Computed values

## Mn2Fe3Ni7 in Fmmm, -0.5% biaxial strain in the (001) plane
GGA-PBEsol results
cell volume per atom: 11 A^3/atom

## monoclinic Sn$_4$Au$_2$NiCo in P2/m, no. 10, ε$_{biax}$ = +3% in the (100) plane
GGA-PBEsol results
cell volume per atom: 20 A^3/atom

## monoclinic In$_2$ScYN$_4$ in Cm, no. 8
r²SCAN results
cell volume per atom: 13 A^3/atom

## monoclinic Nb$_4$TiCN$_4$ in C2/m, no. 12, under uniaxial strain of +2% in the [100] direction
LDA results
cell volume per atom: 10 A^3/atom

## tetragonal Mg$_7$S$_5$Se$_2$ in I$\bar{4}$m2, no. 119
GGA-PBEsol results
cell volume per atom: 24 A^3/atom

## theta-CuGa2 in P4/mmm, -2.25% biaxial strain in the (001) plane
GGA-PBE results
cell volume per atom: 16 A^3/atom
measured: unstrained CuGa2 (P4/mmm): volume = 15.59 Å³/atom (diffraction)

## Li2AgPb in F-43m
PET-MAD-S 1.6 (machine-learned potential) results
cell volume per atom: 19 A^3/atom
measured: volume = 18.61 Å³/atom (diffraction)

## Mo6PtAl in Pm-3, -1.5% uniaxial strain along [110]
PET-OMat-S (machine-learned potential) results
cell volume per atom: 15 A^3/atom

## trigonal AlIn$_2$P$_2$As in P3m1, no. 156
PBEsol+D3(BJ) results
cell volume per atom: 24 A^3/atom

## monoclinic Pb$_2$SiC in Cm, no. 8
PET-OMAD-S (machine-learned potential) results
cell volume per atom: 21 A^3/atom

## tetragonal TaCoBa$_2$O$_6$ in P4/mmm, no. 123
GGA-PBE results
cell volume per atom: 14 A^3/atom

## orthorhombic TaTi in Pmmn, no. 59
EAM (force field) results
remark: doubtful: it relaxed to a cell whose proportions differ from the given one's by over 8%
cell volume per atom: 18 A^3/atom